{"formula": "LuLi5F8", "sg": "I-4m2", "xc": "PBEsol", "lowest zone-center optical phonon frequency (negative if imaginary) [cm⁻¹]": 73.39, "orientationally averaged electronic relative permittivity ε_r,∞": 2.243, "directionally averaged long-wavelength refractive index": 1.498, "refractive index difference n_e − n_o": 0.002}
{"formula": "Ti2Ga", "sg": "Cmcm", "xc": "PET-MAD-S 1.6 (machine-learned potential)", "lowest zone-center optical phonon frequency (negative if imaginary) [cm⁻¹]": 101.8}
{"formula": "Zn4S3Se", "sg": "Pmm2", "xc": "PET-MAD-S 1.6 (machine-learned potential)", "lowest zone-center optical phonon frequency (negative if imaginary) [cm⁻¹]": 70.24, "lattice thermal conductivity (κ_xx + κ_yy + κ_zz)/3 at 300 K [W m-1 K-1]": 19.42, "isotopically pure lattice thermal conductivity κ_pure at 300 K, averaged over x, y and z [W m-1 K-1]": 20.56}
{"formula": "Rh2AgIn", "sg": "P4/mmm", "case": "on the lattice of Rh2ZnIn", "xc": "PBEsol", "lowest zone-center optical phonon frequency (negative if imaginary) [cm⁻¹]": 164.0}
{"formula": "NbMoSi4", "sg": "C2/m", "case": "under 6 GPa", "xc": "PBEsol", "lowest zone-center optical phonon frequency (negative if imaginary) [cm⁻¹]": 203.3}
{"formula": "rock-salt AlN", "case": "-1.2% equibiaxial strain in (001)", "xc": "r2SCAN+D3(BJ)-ATM", "lowest zone-center optical phonon frequency (negative if imaginary) [cm⁻¹]": 427.7, "orientationally averaged electronic relative permittivity ε_r,∞": 4.693, "directionally averaged long-wavelength refractive index": 2.166, "refractive index difference n_e − n_o": 0.023, "observed": "unstrained AlN (P63mc): electronic permittivity 4.6, refractive index 2.15 (infrared)"}
{"formula": "ScZnIn", "sg": "F-43m", "xc": "SevenNet-l3i5 (machine-learned potential)", "lowest zone-center optical phonon frequency (negative if imaginary) [cm⁻¹]": 134.9}
{"formula": "Sc4PAs3", "sg": "Cmmm", "case": "-1.5% uniaxial strain along [010]", "xc": "r2SCAN", "lowest zone-center optical phonon frequency (negative if imaginary) [cm⁻¹]": 121.1}
{"formula": "Ti3CoIr2Al6", "sg": "Cmmm", "case": "at 5 GPa", "xc": "r2SCAN", "lowest zone-center optical phonon frequency (negative if imaginary) [cm⁻¹]": 110.9}
{"formula": "In4PAsSb2", "sg": "Pmm2", "case": "-0.5% equibiaxial strain in (001)", "xc": "PET-OMat-S+D3(BJ) (machine-learned potential)", "lowest zone-center optical phonon frequency (negative if imaginary) [cm⁻¹]": 31.89}
{"formula": "NbCr2", "sg": "Fd-3m", "case": "at the lattice parameters of VCr2", "xc": "PBEsol", "lowest zone-center optical phonon frequency (negative if imaginary) [cm⁻¹]": 227.2}
{"formula": "CdMg3S3Se", "sg": "Pmm2", "xc": "SevenNet-l3i5+D3(BJ) (machine-learned potential)", "lowest zone-center optical phonon frequency (negative if imaginary) [cm⁻¹]": 48.70}
{"formula": "MgCdGe2As4", "sg": "I-4", "xc": "r2SCAN", "lowest zone-center optical phonon frequency (negative if imaginary) [cm⁻¹]": 59.10}
{"formula": "Si4GeC3", "sg": "P-43m", "case": "+1.6% biaxial strain in the (001) plane", "xc": "optB88-vdW", "lowest zone-center optical phonon frequency (negative if imaginary) [cm⁻¹]": 216.2}
{"formula": "MoPdNi2Ge2", "sg": "P4mm", "case": "[001] axis strained by -1.5%, remaining dimensions unchanged", "xc": "SevenNet-l3i5 (machine-learned potential)", "lowest zone-center optical phonon frequency (negative if imaginary) [cm⁻¹]": 82.62}
{"formula": "GeSe", "sg": "I4/m", "xc": "rVV10", "lowest zone-center optical phonon frequency (negative if imaginary) [cm⁻¹]": 30.05}
{"formula": "ZnSiO3", "sg": "Amm2", "xc": "MACE-MPA-0+D3(BJ) (machine-learned potential)", "lowest zone-center optical phonon frequency (negative if imaginary) [cm⁻¹]": 72.03}
{"formula": "AlVO4", "sg": "F-43m", "xc": "HSE06", "lowest zone-center optical phonon frequency (negative if imaginary) [cm⁻¹]": 24.57}
{"formula": "chalcopyrite AgGaS2", "sg": "I-42d", "case": "uniaxial [110] strain of -1.2%", "xc": "r2SCAN", "lowest zone-center optical phonon frequency (negative if imaginary) [cm⁻¹]": 33.88}
{"formula": "BaZnOS", "sg": "P63mc", "xc": "r2SCAN+D3(BJ)", "lowest zone-center optical phonon frequency (negative if imaginary) [cm⁻¹]": 52.36, "orientationally averaged electronic relative permittivity ε_r,∞": 4.596, "directionally averaged long-wavelength refractive index": 2.144, "refractive index difference n_e − n_o": -0.200}
{"formula": "Ba3SrNb2O9", "sg": "P-3m1", "case": "+1.2% equibiaxial strain in (0001)", "xc": "PBEsol", "lowest zone-center optical phonon frequency (negative if imaginary) [cm⁻¹]": -109.0, "orientationally averaged electronic relative permittivity ε_r,∞": 4.600, "directionally averaged long-wavelength refractive index": 2.145, "refractive index difference n_e − n_o": -0.106}
{"formula": "NOClF4", "sg": "I4cm", "xc": "r2SCAN+D3(BJ)", "lowest zone-center optical phonon frequency (negative if imaginary) [cm⁻¹]": 60.09}
{"formula": "La4AsPBr4", "sg": "C2/m", "xc": "r2SCAN+D3(BJ)", "lowest zone-center optical phonon frequency (negative if imaginary) [cm⁻¹]": 66.81}
{"formula": "zinc-blende BN", "case": "[001] axis strained by +2%, remaining dimensions unchanged", "xc": "r2SCAN+D3(BJ)", "lowest zone-center optical phonon frequency (negative if imaginary) [cm⁻¹]": 1017, "orientationally averaged electronic relative permittivity ε_r,∞": 4.470, "directionally averaged long-wavelength refractive index": 2.114, "refractive index difference n_e − n_o": 0.021, "observed": "unstrained BN (F-43m): electronic permittivity 4.5; unstrained BN (cubic (zincblende), F-43m): refractive index 2.117 (at 589 nm, 300 K); unstrained BN (hexagonal layered (hBN), P63/mmc): size of the birefringence 0.9 (single crystal, at 250 nm, optically negative, imaging spectroscopic ellipsometry)"}